Simulation summary

r²SCAN+rVV10 run on Ni(111) with an Ir(111) overlayer finished: work of separation = 4.87 J/m², minimum interfacial distance = 2.37 Å, work function of Ir minus that of Ni = 0.552 eV
r²SCAN+rVV10 run on BaS(100) with a Na₂Te(111) overlayer finished: work of separation = 0.484 J/m², minimum interfacial distance = 2.76 Å, interface dipole = 0.242 eV
r²SCAN+rVV10 with HSE06 band edges run on Fd-3m ZnGa2O4(111) on 4H SiC(10-10) finished: band offset VBM(ZnGa₂O₄) − VBM(SiC) = -3.74 eV, band offset CBM(ZnGa₂O₄) − CBM(SiC) = -2.46 eV
DFT (r2SCAN) run on hexagonal yttrium oxide (P3̄m1) finished: V/N = 13.5 Å³/atom [experiment: Y2O3 (Ia-3): volume 14.90 Å³/atom (295 K, diffraction)]
DFT (r2SCAN) run on CsK₂YNb₂O₈ (P3̄) finished: incompressibility = 45 GPa
r²SCAN+rVV10 with HSE06 band edges run on InBr(010) covered by RbCl(100) finished: band offset VBM(RbCl) − VBM(InBr) = -2.87 eV, band offset CBM(RbCl) − CBM(InBr) = 2.11 eV
r²SCAN+rVV10 with HSE06 band edges run on TiN(100) on SiSe₂(010) (remark: this method failed a lab check: a barrier's change between two metals on one substrate) finished: barrier height Φ_Bn = 0.319 eV, barrier height Φ_Bp = 2.34 eV
r²SCAN+rVV10 run on Fm-3m HfC(100) on F-43m ZnS(110), fit 2 (remark: this method failed a lab check: work of separation) finished: work of separation = 0.843 J/m²
HSE06 + spin-orbit coupling run on In₀.₇₅Al₀.₁₈₇₅Ga₀.₀₆₂₅As/Al₀.₈₇₅Ga₀.₁₂₅As₀.₀₆₂₅Sb₀.₉₃₇₅ heterojunction grown on In₀.₈₇₅Al₀.₁₂₅As(001) finished: band offset CBM(Al₀.₈₇₅Ga₀.₁₂₅As₀.₀₆₂₅Sb₀.₉₃₇₅) − CBM(In₀.₇₅Al₀.₁₈₇₅Ga₀.₀₆₂₅As) = 1.05 eV, band offset VBM(In₀.₇₅Al₀.₁₈₇₅Ga₀.₀₆₂₅As) − VBM(Al₀.₈₇₅Ga₀.₁₂₅As₀.₀₆₂₅Sb₀.₉₃₇₅) = -0.378 eV, theoretical E_g(In₀.₇₅Al₀.₁₈₇₅Ga₀.₀₆₂₅As) = 0.651 eV, theoretical E_g(Al₀.₈₇₅Ga₀.₁₂₅As₀.₀₆₂₅Sb₀.₉₃₇₅) = 1.32 eV
r²SCAN+rVV10 with HSE06 band edges run on In(110) on cubic GaN(110) (remark: this method failed a lab check: a barrier's change between two metals on one substrate) finished: barrier height Φ_Bn = 0.888 eV, barrier height Φ_Bp = 2.12 eV
DFT (r2SCAN) run on HfTa₃Ni₃Al₅ (Cm), partner: sapphire(0001) finished: r2SCAN-calculated adhesion work of the interface with (0001) sapphire = 2.92 J/m²
r²SCAN+rVV10 with HSE06 band edges run on TiS₂(0001) covered by CuGaO₂(011̄2) finished: band offset VBM(CuGaO₂) − VBM(TiS₂) = -0.598 eV, band offset CBM(CuGaO₂) − CBM(TiS₂) = 1.23 eV